crystal & symmetry & system & theory & calculated E_gap [eV] & experiment \\
\hline
Cd₂Hg₂ZnTe₅ & #119 & (100) slab, 6.8 Å thick film & BEEF-vdW & 0.92 & - \\
Ba₃SrIn₂Ga₂O₁₀ & #1 & - & B3LYP & 3.37 & - \\
TaRu₅Si₄ & #123 & (101) slab, 11.4 Å thick film & r2SCAN+rVV10+SOC & 0.00 & - \\
YAl3O6 & C2/c & - & DFT-LDA & 4.40 & - \\
CrGeO₄ & #109 & (110) slab, 8.8 Å thick film & BEEF-vdW & 0.00 & - \\
SrSnSeS & Cm & - & r2SCAN-L & 0.59 & - \\
Ni₂AuSn₂ & #156 & (112̄0) slab, 8.5 Å thick film & r2SCAN meta-GGA & 0.00 & - \\
CuClI & #12 & - & r2SCAN+D3(BJ) & 0.00 & - \\
Zr₃In & - & (0001)-oriented slab, slab thickness of about 10 Å & HISS & 0.00 & - \\
VCu₂ & #191 & (101̄0) slab, 7.2 Å thick film & HSE06 hybrid DFT & 0.00 & - \\
Y₂OsNiGe₄ & #6 & - & HSE06 hybrid DFT & 0.00 & - \\
CoAu₅In₂ & #6 & - & HISS & 0.00 & - \\
MgPd₂As & - & (001)-oriented slab, thickness t ≈ 8 Å (ordered-cell indices), In substitution at the outermost Mg sites & r2SCAN meta-GGA & 0.00 & - \\
AlZrTaO₆ & #102 & - & MS0 & 3.28 & - \\
Ruddlesden-Popper Sr2SnO4 & I4/mmm & - & HSE06 hybrid DFT & 4.53 & Sr2SnO4 (Cmce): optical gap 4.6 eV (roughly, at an unstated temperature, by optical absorption) \\
CaYRh₄Sn₂ & #187 & (112̄0) slab, 8.9 Å thick film & HSE06 hybrid DFT & 0.00 & - \\
VMo6 & R-3m & - & HSE06 hybrid DFT & 0.00 & - \\
Cu₂ZnGeS₂Se₂ & #1 & - & HSE06 hybrid DFT & 1.28 & Cu2ZnGeS2Se2 (alloy, I-4): band gap 1.69 eV (film, external quantum efficiency edge) \\
NaCN₄H₃O & #51 & 2D sheet, 2-layer & DFT-LDA & 4.53 & - \\
PtS2Cl2 & C2/m & sheet, 3 layers & vdW-DF2 & 0.69 & - \\
RhNiCu2 & C2/m & (010) surface, 3.8 Å film & HSE06 hybrid DFT & 0.00 & - \\
tolovkite (IrSbS) & P213 & - & HISS & 2.60 & - \\
Sm₃SbO₃ & #12 & - & DFT (PBEsol) & 0.00 & - \\
Ti₂W₂CN & #119 & (100) slab, 8.4 Å thick film & DFT (PBEsol) & 0.00 & - \\